| formula | space group | system | functional | calculated smallest direct gap [eV] | lab value |
|---|---|---|---|---|---|
| GeO2(001) surface | Pa-3 | film 9.5 angstroms in thickness | PBEsol+D3 | 1.958 | bulk GeO2 (rutile, P42/mnm): band gap 4.68 eV |
| BiSbS3 | C2/m | two-dimensional structure, 2-layer stack | HSEsol | 1.342 | - |
| NaCl-type BaS(110) surface | - | film 20.2 angstroms in thickness | HSE06 | 2.588 | bulk BaS (NaCl type, Fm-3m): smallest direct gap 3.94 eV (single crystal, 2 K, direct gap at X point) |
| 2H-SnS2 | - | - | HSE06@PBE | 2.594 | smallest direct gap 2.88 eV (CdI2 type, single crystal, forbidden direct transitions, optical absorption) |
| Ge5SSe2Te2(010) surface | Cm | film 4.0 angstroms in thickness | LDA | 1.073 | - |
| BiSbSe3 | R3m | two-dimensional structure, 1 layer thick | HSE06 | 1.494 | - |
| 2H-GaCuO2 | P6_3/mmc | - | PBE | 1.517 | GaCuO2 (Pna21): optical gap 1.47 eV (at an unstated temperature, by diffuse reflectance, on a powder) |
| monoclinic AlNbO4 | C2/m | (001) surface, 12.3 Å film | HSE06@PBE | 5.441 | - |
| MgHg2S2Se | P3m1 | - | HSE06 | 0.785 | - |
| SnGeSeTe(110) surface | P4mm | film 8.9 angstroms in thickness | PBE | 0.477 | - |
| Ga2S2Se | Imm2 | - | HSE06@PBE | 1.516 | - |
| CdPb2S2Se(10-10) surface | P-3m1 | film 3.6 angstroms in thickness | LDA | 0.772 | - |